DFT results

We ran HSE06@PBE on trigonal Zn5MgS4Te2 (#156) (under biaxial strain of +1.5% in the (0001) plane) and found that its calculated smallest direct gap is 1.103 eV. We ran PBE0 on tetragonal GeBi2Te4 (#119) (remark: doubtful: the step to a band edge, which was taken from another method's bands, may not hold here) and found that its calculated smallest direct gap is 0.932 eV. When GeBi2Te4 (trigonal, R-3m) is measured, the band gap is 0.19 eV. When orthorhombic ZrSi2O6 (#21) (under biaxial strain of +3.6% in the (001) plane) is calculated with PBE0@PBE, the calculated smallest direct gap is 7.691 eV. We ran PBE0@PBE on Li4YTaO6 (C2) (+2.4% uniaxial strain along [100]) and found that its calculated smallest direct gap is 6.596 eV. When rhombohedral ordered AlP0.5As0.5 (#160) (+3% biaxial strain parallel to (0001), zero out-of-plane strain) is calculated with PBEsol, the calculated smallest direct gap is 1.702 eV. When hexagonal GST is calculated with HSE06@PBE, the calculated smallest direct gap is 0.486 eV. In the lab, it shows an optical gap of 0.5 eV (hexagonal). We ran PBE0 on hexagonal K3P (potassium phosphide) (#194) and found that its calculated smallest direct gap is 1.597 eV. We ran HSE06@PBE on monoclinic ordered Mg0.5Cd0.5WO4 (#3) (uniaxial [001] strain of +1.2%) and found that its calculated smallest direct gap is 4.931 eV. When cubic ordered Ba0.5Sr0.5Hf0.5Ti0.5O3 (#216) (under biaxial strain of -0.75% in the (001) plane) is calculated with r2SCANh, the calculated smallest direct gap is 3.801 eV. We ran r2SCAN on orthorhombic ordered Si0.5Ge0.5 (#44) and found that its calculated smallest direct gap is 0.655 eV. When monoclinic Ta2O5 (tantalum pentoxide) (#12) (uniaxial [010] strain of -0.8%) is calculated with HSE06@PBE, the calculated smallest direct gap is 5.165 eV. In experiments on unstrained Ta2O5 (Amm2), the band gap is 4.0 eV (powder, diffuse reflectance). When wurtzite aluminum nitride (#186) is calculated with HSE06+D4, the calculated smallest direct gap is 5.382 eV. When AlN (P63mc) is measured, the band gap is 6.23 eV (300 K). We ran PBE on orthorhombic ZnCd3Mg2Te6 (#21) (uniaxial [100] strain of +1%) and found that its calculated smallest direct gap is 1.152 eV. We ran PBEsol on orthorhombic InOF (indium oxyfluoride) (#70) (strained +6.75% in shear between [100] and [010]) and found that its calculated smallest direct gap is 1.291 eV. We ran PBEsol on tetragonal RuWO4 (#113) (under biaxial strain of +3% in the (001) plane) (remark: doubtful: the gap is so narrow that the bands may be crossed or inverted) and found that its calculated smallest direct gap is 0.070 eV. We ran rSCAN on beta-GaAlO3 (C2/m) (+3% uniaxial strain along [010]) and found that its calculated smallest direct gap is 3.792 eV. Experiment gives GaAlO3 (alloy, R-3c) a band gap of 6.45 eV (film, XPS energy-loss onset).